K₄Na₄AsPCl₂ (space group #6), neutral phosphorus interstitial, 24-atom host supercell
functional: SCAN
theoretical widest gap near the Fermi level: 0.413 eV
theoretical gap between filled and empty levels: 0.413 eV

HfSn₃S₈ (space group #1)
functional: PBE+D3(BJ)
theoretical widest gap near the Fermi level: 0.205 eV
theoretical gap between filled and empty levels: 0.205 eV

CuPt-ordered AlGaAs₂ (space group #160)
functional: HSE06@PBE
theoretical widest gap near the Fermi level: 1.357 eV
theoretical gap between filled and empty levels: 1.357 eV

rock-salt NaBr (space group Fm-3m)
functional: PBE+D3
theoretical widest gap near the Fermi level: 4.057 eV
theoretical gap between filled and empty levels: 4.057 eV
experiment: band gap = 7.5 eV (rock-salt, approximate)

K₂NaCl₃ (space group #164)
functional: DFT-PBE
theoretical widest gap near the Fermi level: 5.197 eV
theoretical gap between filled and empty levels: 5.197 eV

Ga₃Al₄P₇ (space group #160), neutral vacancy on the gallium sublattice (site 2 of 3), 42-atom host supercell
functional: DFT-PBEsol
theoretical widest gap near the Fermi level: 0.894 eV
theoretical gap between filled and empty levels: 0.000 eV

zinc-blende InP (space group F-43m)
functional: HSE06@PBE
theoretical widest gap near the Fermi level: 1.104 eV
theoretical gap between filled and empty levels: 1.104 eV
experiment: band gap = 1.3 eV (p-type)

trigonal GST147
functional: DFT (LDA)
theoretical widest gap near the Fermi level: 0.249 eV
theoretical gap between filled and empty levels: 0.249 eV
experiment: GeSb4Te7 (amorphous): optical gap = 0.5 eV (film, optical transmission)

YSc2InN4 (space group I-4m2), under -0.75% of biaxial strain in the (001) plane
functional: r2SCANh
theoretical widest gap near the Fermi level: 1.758 eV
theoretical gap between filled and empty levels: 1.758 eV

Si (elemental silicon) (space group #2)
functional: DFT-HSE06
theoretical widest gap near the Fermi level: 0.819 eV
theoretical gap between filled and empty levels: 0.819 eV
experiment: Si (diamond, Fd-3m): band gap = 1.11 eV (298 K)

InAlO₃ (space group #148)
functional: PBEsol+D3(BJ)
theoretical widest gap near the Fermi level: 2.595 eV
theoretical gap between filled and empty levels: 2.595 eV

SnGeO₄ (space group #31)
functional: mBJ
theoretical widest gap near the Fermi level: 2.908 eV
theoretical gap between filled and empty levels: 2.908 eV

zinc-blende cadmium(II) selenide (space group #216), zinc on the cadmium site, 1 of 16 replaced
functional: HSE06+D3(BJ)
remark: doubtful
theoretical widest gap near the Fermi level: 1.694 eV
experiment: undoped CdSe (sphalerite, F-43m): band gap = 1.7 eV (300 K, direct)

MnGa₂O₄ (manganese gallium oxide) (space group #227), neutral vacancy on the manganese sublattice, 28-atom host supercell
functional: DFT (LDA)
remark: doubtful: the moment doesn't fit the electron count, so bands are partly filled on this k-mesh
theoretical widest gap near the Fermi level: 0.741 eV
theoretical gap between filled and empty levels: 0.000 eV

InGaSSe (space group #160)
functional: PBE0
theoretical widest gap near the Fermi level: 2.164 eV
theoretical gap between filled and empty levels: 2.164 eV

O3-type NaCrS2 (space group R-3m), neutral S vacancy, 28-atom cell
functional: mBJ
theoretical widest gap near the Fermi level: 1.309 eV
theoretical gap between filled and empty levels: 0.718 eV

CdS (cadmium(II) sulfide) (space group #119), mercury on the cadmium site, doped at 1 in 16, biaxially strained by +2% in the (001) plane
functional: PBE0@PBE
theoretical widest gap near the Fermi level: 2.374 eV
theoretical gap between filled and empty levels: 2.374 eV
experiment: undoped CdS (phase not stated): band gap = 2.4 eV (bulk macrocrystals)

Al2CS (space group P3m1)
functional: HSE06@PBE
theoretical widest gap near the Fermi level: 2.672 eV
theoretical gap between filled and empty levels: 2.672 eV

Li3OCl (space group Pm-3m)
functional: DFT-HSE06
theoretical widest gap near the Fermi level: 6.461 eV
theoretical gap between filled and empty levels: 6.461 eV

Hf2ZrS3Se3 (space group P3m1), neutral Zr-on-Hf antisite (site 1 of 2), 36-atom cell
functional: optB88-vdW
theoretical widest gap near the Fermi level: 0.627 eV
theoretical gap between filled and empty levels: 0.627 eV

Ge₃Si (space group #156), antimony on the germanium site (site 6 of 9), 1 of 27 replaced
functional: LAK
theoretical widest gap near the Fermi level: 0.508 eV
theoretical gap between filled and empty levels: 0.000 eV

zinc-blende gallium monophosphide, neutral vacancy on the gallium sublattice, 32-atom host supercell
functional: r2SCAN+D3(BJ)
remark: doubtful: the moment doesn't fit the electron count, so bands are partly filled on this k-mesh
theoretical widest gap near the Fermi level: 1.453 eV
theoretical gap between filled and empty levels: 0.000 eV
experiment: undoped GaP (cubic, F-43m): band gap = 2.26 eV (300 K)

Mo₂SSe₃ (space group #156), neutral vacancy on the sulfur sublattice, 24-atom host supercell
functional: PBE0@PBE
theoretical widest gap near the Fermi level: 1.119 eV
theoretical gap between filled and empty levels: 1.119 eV

Zn2SSe (space group P3m1)
functional: rSCAN
theoretical widest gap near the Fermi level: 2.091 eV
theoretical gap between filled and empty levels: 2.091 eV

rhombohedral lanthanum aluminum oxide (space group #167)
functional: DFT-HSE06
theoretical widest gap near the Fermi level: 5.514 eV
theoretical gap between filled and empty levels: 5.514 eV
experiment: band gap = 5.6 eV (single crystal, optical measurement)

Mg2SnBr6, neutral Sn-on-Mg antisite in a sheet, 27-atom cell
functional: PBE0@PBE
theoretical widest gap near the Fermi level: 4.263 eV
theoretical gap between filled and empty levels: 4.263 eV

Y3Sc2In3N8 (space group Pm), Zr substituting for Sc (site 2 of 2), 1 in 4
functional: DFT-PBEsol
theoretical widest gap near the Fermi level: 1.038 eV
theoretical gap between filled and empty levels: 0.000 eV

orthorhombic perovskite scandium orthoaluminate
functional: DFT-PBE
theoretical widest gap near the Fermi level: 4.670 eV
theoretical gap between filled and empty levels: 4.670 eV

Ba₂F₂BrCl (space group #99), selenium on the chlorine site, 1 of 4 replaced
functional: PBE0@PBE
theoretical widest gap near the Fermi level: 3.464 eV
theoretical gap between filled and empty levels: 2.266 eV
net spin moment of the cell: 1 μB
largest spin moment on one atom: 0.343 μB

3C-carborundum, antimony on the silicon site, 1 of 16 replaced
functional: DFT-PBEsol
theoretical widest gap near the Fermi level: 1.261 eV
theoretical gap between filled and empty levels: 0.000 eV
experiment: undoped SiC (β, sphalerite, F-43m): band gap = 2.3 eV (298 K)

Sc2Te3, As substituting for Te (6-fold site) in a sheet, 8.33% As
functional: DFT-HSE06
theoretical widest gap near the Fermi level: 0.689 eV
theoretical gap between filled and empty levels: 0.000 eV

Tl₃NbS₂Se₂ (space group #42), phosphorus on the selenium site, (001) biaxial strain ε_∥ = -2.4% (ordered-cell indexing), 12.5% P
functional: DFT-PBEsol
theoretical widest gap near the Fermi level: 1.135 eV
theoretical gap between filled and empty levels: 0.000 eV